DFT results

[HSE06] ordered Cd₀.₆Hg₀.₄Te in Cm, #8, neutral Cd vacancy (VCd) (site 2 of 3), 30-atom host supercell: calculated max. energy gap near EF = 0.900 eV, calculated HOMO-LUMO energy gap ΔEHL = 0.000 eV
[GAM] stannite Cu2ZnSiTe4 in I-42m: calculated max. energy gap near EF = 0.298 eV, calculated HOMO-LUMO energy gap ΔEHL = 0.298 eV [measured: band gap = 1.47 eV (stannite, 300 K, direct)]
[HSE06] ordered Sn₀.₃Ge₀.₃Si₀.₄ in Cm, #8, Al atom occupying a Ge lattice site (AlGe) (next to 1 Ge, 1 Si and 2 Sn), 1-in-9 replacement: calculated max. energy gap near EF = 0.273 eV, calculated HOMO-LUMO energy gap ΔEHL = 0.000 eV
[HSE06] In₂BiSbTe₆, 2D sheet: calculated max. energy gap near EF = 0.705 eV, calculated HOMO-LUMO energy gap ΔEHL = 0.705 eV
[PBEsol+SOC] antifluorite CoLi₆O₄, Mn atom occupying a Li lattice site (MnLi) (site 2 of 2), 8.33% Mn substitution: calculated max. energy gap near EF = 0.217 eV, calculated HOMO-LUMO energy gap ΔEHL = 0.217 eV
[HSEsol] CdI2-type NiO₂, Na atom occupying a Ni lattice site (NaNi), 1-in-9 replacement: calculated max. energy gap near EF = 0.679 eV, calculated HOMO-LUMO energy gap ΔEHL = 0.679 eV, total spin moment ms of the cell = 3 Bohr magnetons, largest local magnetic moment (spin contribution) = 0.504 Bohr magnetons
[PBEsol] ZnCdSSe in Pmm2, #25, neutral Zn vacancy (VZn) (site 3 of 3), 24-atom host supercell: calculated max. energy gap near EF = 1.010 eV, calculated HOMO-LUMO energy gap ΔEHL = 0.000 eV [measured: Cd0.5Zn0.5S0.5Se0.5 (wurtzite, P63mc): band gap = 2.43 eV (film, 300 K, optical transmission)]
[PBEsol] HgCd₄SSe₄ in Imm2, #44: calculated max. energy gap near EF = 0.232 eV, calculated HOMO-LUMO energy gap ΔEHL = 0.232 eV